compound  symmetry  case  experiment  theory  volume [Å³/atom]
MgGeO3  I4/mcm  at 5 GPa  MgGeO3 (C2/c) at ambient pressure: volume 10.88 Å³/atom (293 K, diffraction)  DFT-PBE  9.7
TlF  Pm-3m  -  TlF (Pma2): volume 20.52 Å³/atom (diffraction)  vdW-DF-cx  18.5
TaPb₂RuO₆  Fm3̄m, #225  -  -  PET-OMat-S (machine-learned potential)  13.1
theophrastite (H₂NiO₂)  -  -0.75% biaxial strain in the (0001) plane  unstrained H2NiO2 (P-3m1): volume 7.80 Å³/atom (293 K, diffraction)  r2SCAN+rVV10  7.4